| formula | space group | system | theory | theoretical band gap E_g [eV] | experimental value |
|---|---|---|---|---|---|
| AlRbCs₂Cl₆ | Fm3̄m, No. 225 | - | M08-SO | 8.11 | - |
| Lu₂TeS | R3m, No. 160 | - | HISS | 0.00 | - |
| AlSc₂N₃ | Pmmm, No. 47 | - | SCAN0 | 2.44 | - |
| RuMoTi₂ | Fm3̄m, No. 225 | - | AM05 | 0.00 | - |
| NbTaZr₂O₈F₂ | P2, No. 3 | biaxially strained by +2.25% in the (001) plane | HSE06 | 4.84 | - |
| AlGa₂InAs₄ | Pmm2, No. 25 | biaxially strained by +2.4% in the (100) plane, cell otherwise fixed | HSE06 | 0.83 | - |
| SnZrHfSe₆ | P312, No. 149 | - | HSE06+D3(BJ) | 0.24 | - |
| AuNi₄Sc | F4̄3m, No. 216 | under uniaxial strain of +3.6% in the [111] direction | rev-vdW-DF2 | 0.00 | - |
| ZnNiPtZr | Imm2, No. 44 | - | LDA | 0.00 | - |
| AgBC₄N₄ (silver tetracyanoborate) | P4̄3m, No. 215 | under uniaxial strain of +2.25% in the [111] direction | HSE06 | 5.97 | - |
| PbSrBa₂Te₂S₂ | P2/m, No. 10 | - | AM05 | 2.08 | - |
| GaMg₃ | Pm3̄m, No. 221 | - | WC | 0.00 | - |
| In₃Al₂ScSe₆ | Cm, No. 8 | - | HSE06 | 0.44 | - |
| CdCuAgSc | F4̄3m, No. 216 | in the ScAgCuIn lattice | HSE06 | 0.00 | - |
| CrVMoWC₂ | P4mm, No. 99 | - | HSEsol | 0.00 | - |
| HfAg₂I₆ | R3̄, No. 148 | - | r2SCAN+D3(BJ) | 1.71 | - |
| rock-salt strontium oxide | Fm3̄m, No. 225 | biaxially strained by +2.4% in the (110) plane, cell otherwise fixed | PBEsol | 3.13 | unstrained SrO (Fm-3m): band gap 5.7 eV |
| MgGeN₂ (magnesium germanium nitride) | R3̄m, No. 166 | under uniaxial strain of +0.5% in the [112̄0] direction | PBEsol | 2.34 | MgGeN2 (Pna21): band gap 4.28 eV (film, optical transmittance) |
| Pt₉TiHf₂ | P3̄m1, No. 164 | biaxially strained by -0.75% in the (0001) plane | r2SCAN+rVV10 | 0.00 | - |
| Cs₃FCl₂ | P3̄m1, No. 164 | - | HSE06 | 6.30 | - |
| Sr3Hf3Sb2P4 | P-1 | on the lattice of Ba3Hf3Sb2P4 | r2SCAN | 0.00 | - |
| anatase TiO2 | I41/amd | - | HSE06 | 3.70 | band gap 3.2 eV (anatase, bulk value) |
| MoV | Cmmm, No. 65 | - | r2SCAN-L | 0.00 | - |
| ZnMgTe₂ | P3m1, No. 156 | - | HSE06 | 2.24 | - |
| Al₃P₂Sb | P4̄m2, No. 115 | - | HSE06 | 1.23 | - |
| NiCoLaP₂ | I4̄m2, No. 119 | biaxially strained by +2% in the (001) plane | HSE06 | 0.00 | - |
| MgLu3O | Pm-3m | - | r2SCAN | 0.00 | - |
| Mg2Zn2SnGeO8 | C2/m | - | r2SCANh | 3.77 | - |
| Al₂B₃N₅ | I4̄m2, No. 119 | biaxially strained by +1% in the (100) plane | AK13 | 3.50 | - |
| Ag₅LaF₈ | I4̄m2, No. 119 | - | PBEsol | 0.96 | - |
| Zn₂Fe₂Ge | P3̄m1, No. 164 | - | HSEsol | 0.00 | - |
| 2H-silver aluminate | - | - | HSE06 | 2.88 | AgAlO2 (orthorhombic β, Pna21): band gap 2.95 eV |